First-principles data

Ni2Co3Fe3 (Fmmm) / SevenNet-l3i5 (machine-learned potential) / Voigt–Reuss–Hill shear modulus 80.52 GPa / modulus of elasticity (Hill average) 216.4 GPa / isotropic Poisson ratio (VRH) 0.344 / v_L (polycrystal) 6.274 km s⁻¹ / transverse elastic wave velocity in the polycrystal 3.063 km s⁻¹ / Debye temperature (elastic) 458.3 K
V9O17 (P-1) / HSE06 (remark: doubtful: the cells may differ in a second way, such as a distortion that only some of them made, so their differences needn't come from the stated change) / theoretical band gap 0.6 eV
Sc3GaAl2N6 (Cm), -0.8% uniaxial strain along [001] / r2SCAN / conduction-band effective mass 0.78 mₑ
Mg5Zn3 (Cmmm) / HSE06 / density of states N(E) averaged over approximately E_F ± 0.2 eV 0.293 states/eV per atom
FeTlH6 (R-3) / LDA (remark: not the ground state) / theoretical band gap 0.0 eV
K3MoSe4 (I-43m) / PBEsol / density of states N(E) averaged over approximately E_F ± 0.2 eV 0.535 states/eV per atom / spin polarisation near the Fermi level 59.45 % / largest on-site spin moment 0.597 μ_B
PdTi austenite, under 5 GPa / SCAN / cell volume per atom 15 A^3/atom; vs measured: PdTi (Pm-3m) at ambient pressure: volume = 16.08 Å³/atom (diffraction)
SnAuPd (F-43m) / SCAN / formation enthalpy -0.2 eV per atom
VMo2Se2Te4 (P3m1) / rev-vdW-DF2 / cell volume per atom 24 A^3/atom
MgBeZn2Se4 (I-42m) / r2SCAN / hole effective mass (harmonic mean over directions) 0.374 mₑ
Ga2SiSe (I-42d), under +4.5% shear between [100] and [001] / r2SCAN / lowest photon energy hν with α ≥ 10 μm⁻¹ 2.029 eV / reflectance at 589 nm 40.90 % / refractive index at 589 nm 4.444 / k at 589 nm 0.664 / refractive index at 193 nm 1.315 / k at 193 nm 2.560
Hf2La2O7 (C2/m) / GW (G₀W₀@PBEsol) / theoretical E_g^dir 5.792 eV
Rb2LaInTe4 (P2/m) / r2SCAN / transverse elastic wave velocity in the polycrystal 1.631 km s⁻¹ / Debye temperature (elastic) 159.7 K
Al5Pt4Ni (P3m1) / r2SCAN / density 11.01 g/cm^3 / nearest-neighbor distance averaged over all atoms 2.527 Å / lattice parameter a 2.870 Å / cell parameter along the c axis 20.59 Å / mean Pt-site bond distance (CN = 12) 2.800 Å
SnPb3Te4 (C2/m) / CHGNet 0.3.0 (machine-learned potential) / cell volume per atom 35 A^3/atom
CeCu3B2 (P6/mmm) / PBEsol / cell volume per atom 12 A^3/atom